DFT results

## Sn2PbSi in R3m
DFT-r2SCAN results
D_calc: 6.004 g/cm³
nearest-neighbor distance averaged over all atoms: 2.687 Å
unit cell dimension a: 4.521 Å
cell length c: 22.16 Å
mean bond length between the Pb site and its 4 nearest neighbours: 2.786 Å

## ordered FeGe0.5Si0.5 in P21, #4, at 4.5 GPa
MACE-MPA-0 (machine-learned potential) results
volume: 11 Å³/atom

## Pb2NiV2O8 in P21/m, #11
PBE+U results
volume: 16 Å³/atom

## FeMnNi in Fmm2, #42
MEAM (force field) results
volume: 12 Å³/atom

## Pb2FeTaO6 in Fm-3m, #225, spins alternating (001) planes
DFT-HSE06 results
highest spin moment of any atom: 4.080 μB
experiment: Pb2FeTaO6 (alloy, R3m): ordered moment = 3.08 μB (for Fe, 10 K, neutron powder diffraction)

## C3Ge2Si in P3m1, #156
MACE-MPA-0 (machine-learned potential) results
enthalpy of formation: 0.2 eV atom⁻¹

## ZrTi2N2O in I4mm, +0.5% biaxial strain in the (100) plane
DFT-PBEsol results
cell length c: 13.01 Å
D_calc: 6.161 g/cm³
nearest-neighbor distance averaged over all atoms: 2.107 Å
minimum first-shell coordination distance d_min of O: 2.141 Å
longest center-to-vertex distance in the O coordination polyhedron: 2.287 Å
strain perpendicular to the (100) plane: -0.398 %

## Heusler LuCu2In
DFT-PBEsol results
unit cell dimension a: 6.446 Å
D_calc: 10.34 g/cm³
nearest-neighbor distance averaged over all atoms: 2.791 Å
experiment: a = 6.509 Å (diffraction)

## NbSn2 in Fddd, #70, +1% uniaxial strain along [010]
WC results
DOS within ~0.4 eV of E_F: 0.516 states/eV per atom

## MnCo2 in P-3m1, #164, +2% uniaxial strain along [1-100], other dimensions held
DFT (LDA) results
DOS within ~0.2 eV of E_F: 1.618 states/eV per atom
average band velocity magnitude at E_F: 2.756 10⁵ m/s
strain energy: 7.003 meV atom⁻¹
σ_uniaxial (tensile > 0): 11.05 GPa

## HfTiO4 in R-3m
CHGNet 0.3.0 (machine-learned potential) results
volume: 10 Å³/atom

## W2B in Pbcn, #60
DFT-PBE results
DOS within ~0.4 eV of E_F: 0.418 states/eV per atom

## ordered Sn0.4Ge0.2Si0.4 in R3m, #160
DFT-PBE results
DOS within ~0.2 eV of E_F: 0.213 states/eV per atom

## MgLaTl in P-62m, #189, +1.6% uniaxial strain along [11-20], other dimensions held
DFT-PBEsol results
strain energy: 1.861 meV atom⁻¹
σ_uniaxial (tensile > 0): 1.323 GPa

## KGeAsCl2 in P-6m2, #187
DFT-PBE results
volume: 30 Å³/atom

## Li2AsTaO6 in R3, #146
DFT-PBEsol results
calculated E_gap: 2.9 eV

## ordered W0.5Mo0.5S2 in P-3m1, #164
DFT-PBE results
calculated minimum direct band gap: 1.520 eV
experiment: W0.5Mo0.5S2 (alloy, P63/mmc): smallest direct gap = 1.92 eV (80 K, reflectance)

## B2 PdTi in Pm-3m
DFT-PBE results
volume: 16 Å³/atom
experiment: volume = 16.08 Å³/atom (diffraction)

## Li4TaCo3O8 in R-3m, #166, -3% uniaxial strain along [0001]
CHGNet 0.3.0+D3(BJ) (machine-learned potential) results
strain energy: 2.452 meV atom⁻¹
σ_uniaxial (tensile > 0): -2.893 GPa

## Mn2Co2N in Cmmm, #65
DFT-PBEsol results
DOS within ~0.2 eV of E_F: 0.735 states/eV per atom
spin polarization P close to the Fermi level: 29.94 %
highest spin moment of any atom: 2.424 μB

## GaAlO3 in Pmn21
MACE-MPA-0+D3(BJ) (machine-learned potential) results
enthalpy of formation: -2.5 eV atom⁻¹

## Fe2Co3Mn3 in R-3m, #166
DFT-PBEsol results
D_calc: 8.687 g/cm³
nearest-neighbor distance averaged over all atoms: 2.408 Å
unit cell dimension a: 3.933 Å
cell length c: 19.41 Å
mean bond length between the Mn site and its 14 nearest neighbours: 2.574 Å

## LuNi5 in P6/mmm, +3.38% shear strain between [0001] and [11-20]
DFT-PBE results
nearest-neighbor distance averaged over all atoms: 2.462 Å
minimum first-shell coordination distance d_min of Ni: 2.389 Å
longest center-to-vertex distance in the Ni coordination polyhedron: 2.456 Å

## HfSSe in P3m1, #156, +4.5% uniaxial strain along [0001], other dimensions held
PBE+D3(BJ) results
remark: without LO-TO splitting
ω_max(Γ): 302 cm-1